DFT results

Formula  Space group  System  Functional  Remark  Result  measured
ordered AlAs₀.₇₅Sb₀.₂₅  Cm  -  PBEsol+D3  -  harmonic mean of the directional hole effective masses 0.208 m₀  -
ScInO₃  P6₃/mmc  -  r2SCAN  -  volume per atom 12.8 Å³/atom  -
TaHfSi₂  Immm  -  PBEsol  -  calculated band gap E_g 0.00 eV  -
B2NP  Cmm2  -  r2SCAN  -  calculated band gap E_g 1.01 eV  -
CsNaGeF₆  F-43m  -  PBEsol+D3  -  VRH Poisson's ratio 0.307; v_L (polycrystal) 3.899 km/s; transverse wave speed c_T in a polycrystalline solid 2.058 km/s; Debye characteristic temperature from elastic data 267.6 K  -
W₂BiTlO₆  Pmm2  -  PBEsol  -  electronic DOS in a window of about ±0.2 eV centered on the Fermi energy 0.409 states/eV per atom  -
AlRu  R-3m  -  PBEsol  -  ρ 7.715 g/cm³; ⟨d_NN⟩ 2.562 Å; length of lattice vector a 2.845 Å; c-axis lattice parameter 11.79 Å; ⟨d⟩ from the Ru site to its 12 NNs 2.704 Å  AlRu (CsCl type (B2), Pm-3m): density = 7.87 g/cm³ (theoretical density)
Al₆AgCo₃Ru₂  P-3m1  -  PBE  -  formation energy -0.46 eV atom⁻¹  -
cubic SnK₂Cl₆  -  -  HSE06@PBE  -  calculated E_g^dir 3.780 eV  -
W3MoS8  P-6m2  -  vdW-DF-cx  -  formation energy -1.05 eV atom⁻¹  -
Fe₄NbTi  F-43m  -  SevenNet-0 (machine-learned potential)  -  volume per atom 13.0 Å³/atom  -
Sn₃GeSi₂N₈  Pm  +3% (001) biaxial strain  PBE  -  harmonic mean of the directional hole effective masses 1.483 m₀  -
CuC₅N₃H₄S  P2₁  -1% (001) biaxial strain  PBE+D3(BJ)  -  volume per atom 11.3 Å³/atom  unstrained CuC5N3H4S (P21): volume = 12.08 Å³/atom (293 K, diffraction)
ZrAg₂SrTe₄  Cmm2  -  PBE  -  volume per atom 32.8 Å³/atom  -
GaBNP  P3m1  -  LDA  -  calculated E_g^dir 0.464 eV  -
Hf₂SrSnO₆  P4/mmm  at 3 gigapascals  PBE  without LO-TO splitting  highest-frequency Γ mode without LO–TO splitting 785 cm^-1  -
HfFe₂BaO₆  R3  -1.2% (0001) biaxial strain  PBEsol  -  out-of-plane strain normal to (0001) 1.014 %  -
AlIn₂P₃  P3m1  in the unit cell of In₂AlAs₃  HSE06@PBE  -  calculated band gap E_g 1.27 eV  -
NiPtFe  P3m1  -  r2SCAN  -  electronic DOS in a window of about ±0.2 eV centered on the Fermi energy 0.800 states/eV per atom; mean magnitude of the group velocity on the Fermi surface 4.245 10⁵ m/s; DOS spin polarization near E_F -59.85 %; largest local spin magnetic moment μ_spin 3.112 Bohr magnetons  -
CoMnTe₂S₂  Pm  +3.6% (001) biaxial strain  PET-OMat-S (machine-learned potential)  -  volume per atom 18.9 Å³/atom  -
Mn₂NiTe₄  Fd-3m  -  WC  doubtful  net magnetization 0.89 μB per atom  -
Bi₂Te₃  -  nanosheet  HSE06@PBE  -  E_vac − E_CBM 4.29 eV  -
MoW₄CAs₄  P3m1  -2.25% (11-20) biaxial strain  PET-MAD-S 1.6 (machine-learned potential)  -  volume per atom 14.5 Å³/atom  -
SnNi₂  P6₃/mmc  -  r2SCAN  -  electronic DOS in a window of about ±0.2 eV centered on the Fermi energy 0.591 states/eV per atom  -
BPO4  P1  -1% biaxial strain in the (001) plane  PBEsol  -  effective mass of electrons 0.82 m₀  -
Ge₂InSbTe₅  P3m1  under uniaxial strain of +3% in the [1-100] direction  r2SCAN  -  calculated band gap E_g 0.00 eV  -
Ga2AlC2  I4/mmm  -  MACE-MPA-0 (machine-learned potential)  doubtful: it relaxed to a cell whose proportions differ from the given one's by over 8%  Hill shear modulus 19.51 GPa; polycrystalline Young's modulus (Hill) 55.36 GPa; elastic modulus C11 208.5 GPa; elastic modulus C12 16.26 GPa; elastic modulus C13 93.09 GPa; elastic modulus C33 225.7 GPa  -
Hg₃Cd₃S₄Se₂  Cm  -  Stillinger-Weber (force field)  -  bulk modulus B_0 60 GPa  -
ordered Nb₀.₅Ta₀.₅C  P4/mmm  in the unit cell of HfTaC₂  MACE-MPA-0 (machine-learned potential)  without LO-TO splitting  highest-frequency Γ mode without LO–TO splitting 484 cm^-1  -
WPdGe  P-62m  -  PW91  -  electronic DOS in a window of about ±0.2 eV centered on the Fermi energy 0.700 states/eV per atom  -
YO  F-43m  +1% (110) biaxial strain  optB88-vdW  -  electronic DOS in a window of about ±0.2 eV centered on the Fermi energy 0.774 states/eV per atom; mean magnitude of the group velocity on the Fermi surface 3.846 10⁵ m/s  -
wurtzite BeSe  P6₃mc  -  LDA  -  elastic modulus C33 197.0 GPa; elastic modulus C44 49.23 GPa  -